Calculated properties

rhombohedral BiAlO3 (R3m), -1.5% biaxial strain parallel to (0001) / PET-OMat-S (machine-learned potential) / strain energy E_s: 5.831 meV/atom / avg. in-plane stress (+ = tension): -5.586 GPa
trigonal VMoBr6 (P-31m) / RPBE (remark: doubtful: it includes the strain energy of another functional's geometry) / formation energy from the elements: -0.72 eV atom⁻¹
hexagonal GeSiC2 (P-6m2), at 2 GPa / optB88-vdW / computed minimum vertical band gap: 1.414 eV
monoclinic MnFeAlAs (P2_1), [100] axis strained uniaxially by +1% / LDA / magnetic moment: 0.72 μB/atom
fluorite-type LuH2, -0.75% biaxial strain parallel to (110) / PBEsol (remark: without LO-TO splitting) / highest phonon wavenumber at q = 0 (without LO–TO splitting): 1217 cm^-1; vs lab value: unstrained LuH2 (Fm-3m): highest zone-centre phonon 1200 cm⁻¹ (powder, Raman spectroscopy)
rhombohedral Nb2CN (R-3m), -0.5% biaxial strain parallel to (10-10) / PBEsol / out-of-plane strain ε_⊥ for the (10-10) orientation: 0.336 %
rhombohedral Li2NbPO6 (R3) / r2SCAN (remark: doubtful: it includes the strain energy of another functional's geometry) / formation energy from the elements: -2.41 eV atom⁻¹
cubic Li3NbS4 (P-43m) / r2SCAN / average volume per atom: 27.8 Å^3/atom
cubic perovskite CsCaF3 (Pm-3m) / HSE06 / computed minimum vertical band gap: 9.321 eV
NiO2, sheet, in-plane strain: +1.5%, biaxial / WC / strain energy E_s: 5.851 meV/atom / average in-plane stress (tensile positive): 2.737 N/m
trigonal CdZnO2 (P3m1) / TPSS (remark: doubtful: the gap is so narrow that the bands may be crossed or inverted) / computed minimum vertical band gap: 0.060 eV
4H-Ge (P6_3/mmc), +2.4% biaxial strain parallel to (0001) / GFN1-xTB (tight binding) / average volume per atom: 25.1 Å^3/atom; vs lab value: unstrained Ge (Fd-3m): volume 22.64 Å³/atom (298 K, diffraction)
MgAg6Zn (P4/mmm) / PET-OMAD-S (machine-learned potential) / frequency of the lowest Γ-point optical mode (negative values denote imaginary frequencies): 77.32 cm^-1
zinc-blende ZnS (F-43m), +1% biaxial strain in (001), no Poisson relaxation / CHGNet 0.3.0 (machine-learned potential) / frequency of the lowest Γ-point optical mode (negative values denote imaginary frequencies): 233.9 cm^-1
NbSe2, sheet / LDA / mean density of states in a window of roughly ±0.2 eV centred on E_F: 0.884 states/eV per atom
LaBiFe2O6 (R32), -2.4% biaxial strain in the (0001) plane / SevenNet-0 (machine-learned potential) / average volume per atom: 12.0 Å^3/atom
tetragonal PbTiO3 (I4/mcm) / WC / average volume per atom: 12.1 Å^3/atom; vs lab value: PbTiO3 (P4mm): volume 12.62 Å³/atom (298 K, diffraction)
tetragonal La2NiGaSb4 (P-4m2) / PET-OMat-S (machine-learned potential) / formation energy from the elements: -0.65 eV atom⁻¹
tetragonal BaSrIrO4 (I4mm) / PBEsol / mean density of states in a window of roughly ±0.2 eV centred on E_F: 0.529 states/eV per atom
TaNb3P4 (Pmm2) / PBE / formation energy from the elements: -1.01 eV atom⁻¹
rhombohedral ZnCdGeSiO6 (R3), [0001] axis strained uniaxially by +3% / PET-OMat-S (machine-learned potential) / average volume per atom: 11.0 Å^3/atom
tetragonal AgBS2 (I-42d) / PBEsol / computed bandgap: 1.91 eV
GaSc4Al2N7 (I4mm) / LAK / harmonic average of the effective mass of holes over crystal directions: 0.392 m0
orthorhombic Ge2HfTiO6 (Pmm2) / PBE / density: 5.745 g/cm3 / mean NN distance: 1.962 angstrom / cell length a: 3.909 angstrom / unit cell dimension b: 7.739 angstrom / cell length c: 4.467 angstrom / mean Ge-site bond distance (CN = 8): 2.584 angstrom
orthorhombic Co3Pt3Al2 (Fmmm), non-spin-polarized / r2SCAN / mean density of states in a window of roughly ±0.4 eV centred on E_F: 1.040 states/eV per atom
Sc5In2N7 (C2/m), C2/m order with 38% unlike pairs / PBE0 / computed bandgap: 2.66 eV
AlB2-type YB2 (P6/mmm), +2.4% biaxial strain in the (0001) plane / PET-OMat-S (machine-learned potential) (remark: without LO-TO splitting) / highest phonon wavenumber at q = 0 (without LO–TO splitting): 558 cm^-1
monoclinic Sn2ZnO3 (C2/m), +3% biaxial strain parallel to (001) / rSCAN / computed bandgap: 1.60 eV
Al5Ga2N7 (R3m) / PET-OMat-S (machine-learned potential) / single-crystal elastic constant C44: 102.6 GPa / Poisson's ratio (Voigt–Reuss–Hill average): 0.235 / estimated Vickers hardness (empirical correlation): 17.88 GPa / aggregate compressional wave velocity V_P: 9.215 km s⁻¹ / polycrystalline transverse sound velocity: 5.421 km s⁻¹ / elastic Debye temperature θ_D: 805.2 K
monoclinic HfSn3O8 (C2/m) / PBE / computed minimum vertical band gap: 2.025 eV
Ta3SbS10 (P4mm) / HSE06 / computed bandgap: 0.00 eV
monoclinic InGa2BN4 (Cm) / PBEsol / harmonic average of the effective mass of holes over crystal directions: 0.421 m0